Computed values

GdGaGe [P3m1]; r2SCAN; mean energy of a set of vacancies: 0.69 eV
zircon-type ScAsO4 [I41/amd]; HSE06; calculated band gap: 6.0 eV
ScSbS3 [P21/m, No. 11]; r2SCAN+rVV10; calculated band gap: 1.3 eV
Th2Co2In [P4/mbm, No. 127]; r2SCAN+rVV10; density: 11.30 g/cm³; energy above competing phases: 36 meV/atom; cohesive energy: 5.32 eV/atom; states at Fermi level: 0.76 per eV per atom
L12 TiRh3; r2SCAN; density: 10.62 g/cm³; cohesive energy: 5.92 eV/atom; states at Fermi level: 0.825 per eV per atom [measured: density = 10.51 g/cm³]
AlGeSe3 [R-3]; r2SCAN+rVV10; mean surface energy of the equilibrium shape: 0.29 J/m²; share of the equilibrium shape on its main form of face: 56 %; flatness of the equilibrium shape: 3.16; elongation of the equilibrium shape: 1; sphericity of the equilibrium shape: 0.75; formation energy of a 5 nm particle: -0.561 eV per atom
AgB3O5 [Pna21], (011) surface; r2SCAN (remark: may be polar); surface energy: 1.0 J/m²
LaPdSn2 [Cmcm]; r2SCAN; density: 7.89 g/cm³; cohesive energy: 4.46 eV/atom; states at Fermi level: 0.42 per eV per atom
InSiTe3 [P-31m, No. 162], (0001) surface plane; r2SCAN+rVV10; semilocal electron affinity: 4.68 eV; semilocal ionisation energy: 5.16 eV
Sc3GeSe2 [Immm, No. 71]; r2SCAN+rVV10; bulk modulus: 87 GPa
fluorite hafnium oxide; r2SCAN0; volume: 11 Å³ per atom [measured: volume = 11.15 Å³/atom (diffraction)]
HfTi2O [Cmmm, No. 65]; r2SCAN; volume: 14 Å³ per atom
zinc oxide, Na_i; a hydrogen-like model (on r2SCAN's band mass) (remark: a hydrogen-like estimate); defect's donor level, below the conduction-band bottom: 0.03 eV; defect's deepest level, from the nearer band edge: 0.03 eV
HfTiN2 [P4/mmm, No. 123], (110) surface plane; r2SCAN; surface energy: 1.6 J/m²
AgMg2InS4 [Pmn21, No. 31], (120) surface plane; r2SCAN; surface energy: 0.5 J/m²
scandium tellurate [P321, No. 150]; r2SCAN+D4; volume: 12 Å³ per atom
Li3YN2 [Ia-3, No. 206]; r2SCAN; volume: 12 Å³ per atom
ZrTaSe4 [P2/m, No. 10]; r2SCAN+rVV10; density: 6.86 g/cm³; energy above competing phases: 38 meV/atom; cohesive energy: 5.37 eV/atom; states at Fermi level: 0.36 per eV per atom
Co7Si16As [Fm-3m, No. 225], (111) surface plane, spin-restricted; r2SCAN; surface energy: 1.3 J/m²
Mg4Zr [I4/mmm, No. 139]; r2SCAN; formation energy: 0.0 eV per atom
Na4MnO4 [P-1]; r2SCAN+U (remark: the magnetic order is undecided); largest atomic moment: 2.38 μB; magnetisation: 0.29 T; lead of parallel spins over the best other order: 0.0 meV per magnetic atom
HfTi5N5 [C2/m, No. 12], Zn in dilute solid solution; r2SCAN; heat of solution of Zn on N's site: 3.90 eV; heat of solution of Zn on N's site at saturation: 4.20 eV; change of volume by one atom of Zn on N's site: 13.1 Å³
SrSnO2 [P21/m, No. 11]; DD-r2SCANH with spin-orbit coupling; calculated band gap: 3.3 eV
PbSnTeSe [R3m, No. 160], (10-14) surface plane; r2SCAN+rVV10; surface energy: 0.3 J/m²